DFT results

Compound & Space group & Case & Method & Remark & Result & expt. \\
\hline
Ga3AlAs4 & P3m1 & (11-20) surface, 10.0 Å film & PBEsol & - & surface energy per unit area 0.63 J/m^2 & - \\
ScCu2AlGa2 & Cccm & - & PET-OMat-S (machine-learned potential) & doubtful: the cell and its end members may not have kept one structure & mixing energy relative to ScCu$_{2}$Al$_{3}$ and ScCu$_{2}$Ga$_{3}$ in the P6/mmm structure -12.94 meV/atom & - \\
CrLa$_{2}$O$_{6}$Zn & R$\bar{3}$ & (11$\bar{2}$0) surface plane, 5.5 Å thick film & r²SCAN+rVV10 & doubtful: it includes the strain energy of another functional's geometry & surface energy per unit area 1.12 J/m^2 & - \\
Al$_{3}$Fe & P4$_{2}$/mnm & - & r2SCAN & - & theoretical direct gap E$_{g}$,dir 0.887 eV & - \\
Ge$_{3}$La$_{2}$Pt$_{2}$ & P2$_{1}$/m & As on the Ge site (3-fold site), 1 in every 12 substituted & PET-OMat-S (machine-learned potential) & - & ΔE$_{sub}$ -0.32 eV & - \\
LaSi$_{3}$Sr & Cmcm & (001) surface plane, 14.1 Å thick film & r2SCAN & - & theoretical bandgap energy 0.00 eV & - \\
ZrTa2 & P63/mmc & (10-10) surface, 14.4 Å film & EAM (force field) & - & surface energy per unit area 1.66 J/m^2 & - \\
YMn2PN & Cmcm & (100) surface, 7.1 Å film & LDA & - & net spin moment 1.09 Bohr magnetons per atom & - \\
Ga2SSe2 & I41md & Al substituting for Ga, 1 in 12 & HSE06 & - & theoretical largest energy gap near the Fermi level 2.860 eV; theoretical E$_{LUMO}$ − E$_{HOMO}$ 2.860 eV & - \\
Co$_{3}$MoRu$_{3}$W & P$\bar{6}$m2 & Rh on the Ru site, 1 in every 9 substituted & WC & - & N(E) within ~0.4 eV of E$_{F}$ 0.912 states/eV per atom & - \\
MgSSe$_{3}$Zn$_{3}$ & P3m1 & (11$\bar{2}$0) surface plane, 7.9 Å thick film & r²SCAN+SOC & doubtful: it includes the strain energy of another functional's geometry & surface energy per unit area 0.39 J/m^2 & - \\
α-O$_{8}$V$_{2}$Zn$_{3}$ & - & - & PBEsol & - & cell length a 6.041 angstrom; cell length b 11.52 angstrom; cell length c 8.237 angstrom & a = 6.088, b = 11.489, c = 8.28 Å (single crystal, single-crystal X-ray diffraction, on the paper's own axes) \\
Au$_{5}$Ca$_{4}$In & P4/mmm & - & PET-MAD-S 1.6 (machine-learned potential) & - & C$_{44}$ 21.73 GPa; Poisson's ratio (Hill) 0.332; longitudinal sound speed in the polycrystalline material 3.001 km/s; transverse elastic wave velocity in the polycrystal 1.504 km/s; Debye characteristic temperature from elastic data 176.8 K & - \\
Rb2NaRhF6 & Fm-3m & (110) surface, 9.0 Å film & r²SCAN+D3(BJ) & - & conduction band minimum below the vacuum level 3.49 eV & - \\
BiTe$_{2}$ & C2/m & two-dimensional (2D) nanosheet, 1L & HSE06+D3(BJ) & doubtful: it includes the strain energy of another functional's geometry & ΔE$_{f}$ 0.11 eV per atom & - \\
C$_{4}$HfNbTa$_{2}$ & Pmm2 & neutral Hf-site vacancy, pure-element reservoirs, 32-atom supercell & r2SCAN & doubtful & formation energy 5.64 eV & - \\
N$_{2}$OTi$_{2}$ & P1 & neutral N-site vacancy (site 4 of 6), pure-element reservoirs, 30-atom supercell & MACE-MPA-0+D3(BJ) (machine-learned potential) & - & formation energy 0.76 eV & - \\
Al$_{4}$CaMg$_{8}$ & C2/m & neutral O interstitial, simulation box of 26 atoms & r²SCAN-L & - & N(E) within ~0.4 eV of E$_{F}$ 0.361 states/eV per atom & - \\
MoO$_{8}$VW$_{2}$ & Cmmm & (010) surface plane, 6.8 Å thick film & r2SCAN & doubtful & net spin moment 0.08 Bohr magnetons per atom & - \\
AlAsGa$_{2}$P$_{2}$ & Pmm2 & neutral O interstitial, pure-element reservoirs, 24-atom supercell & PBEsol & - & formation energy -1.40 eV & - \\
geikielite (MgO$_{3}$Ti) & R$\bar{3}$ & Ca on the Mg site, 1 in every 14 substituted & HSE06 & - & ΔE$_{sub}$ -0.25 eV & - \\
CaGa$_{3}$Ir & I4mm & (100) surface plane, 6.3 Å thick film & r²SCAN+SOC & doubtful: the cell's symmetry or starting geometry may have kept it from a lower structure & vacuum work function 3.96 eV & - \\
AuCrPd$_{2}$ & P4/mmm & W on the Cr site, 1 in every 8 substituted & r²SCAN+rVV10 & doubtful: it includes the strain energy of another functional's geometry & ΔE$_{sub}$ 0.59 eV & - \\
BaKSb & P6$_{3}$/mmc & - & PBEsol & without LO-TO splitting & maximum zone-center phonon frequency (no LO-TO splitting) 134 1/cm & - \\
MgLu2TiO6 & P21/c & Bi substituting for Ti, 1 in 4 & r2SCAN & - & ΔE$_{sub}$ 8.94 eV & - \\
HfN$_{8}$Nb$_{2}$Ti$_{5}$ & I4/mmm & neutral interstitial N, simulation box of 32 atoms & N12 & - & N(E) within ~0.4 eV of E$_{F}$ 0.424 states/eV per atom & - \\
WMoSTe3 & Cm & I substituting for Te (site 1 of 3), 1 in 12 & GAM & doubtful & total magnetic moment per cell 0.111 μB; maximum atom-resolved spin moment 0.104 μB & - \\
GeOZr$_{3}$ & Cmcm & - & SevenNet-0 (machine-learned potential) & - & bulk modulus B$_{0}$ 157 GPa & - \\
Ag$_{2}$CsHfRbSe$_{4}$ & P2 & Bi on the Hf site, 1 in every 4 substituted & PBEsol & doubtful: the moment doesn't fit the electron count, so bands are partly filled on this k-mesh & theoretical largest energy gap near the Fermi level 1.676 eV; theoretical E$_{LUMO}$ − E$_{HOMO}$ 0.000 eV & - \\
ordered Cd$_{0.5}$Zn$_{0.5}$Te & P1 & Ga on the Zn site (site 3 of 4), 1 in every 8 substituted & r²SCAN+rVV10 & - & theoretical largest energy gap near the Fermi level 0.923 eV; theoretical E$_{LUMO}$ − E$_{HOMO}$ 0.000 eV & - \\
monoclinic LaAlGeO5 & C2/c, monoclinic & neutral germanium vacancy, 48-atom simulation cell, with respect to the elemental phases & LDA & doubtful: it includes the strain energy of another functional's geometry & formation energy 7.37 eV & - \\
BaAuO2 & R-3m & - & WC & - & N(E) within ~0.2 eV of E$_{F}$ 1.445 states/eV per atom; mean carrier speed at the Fermi energy 1.624 10⁵ m/s & - \\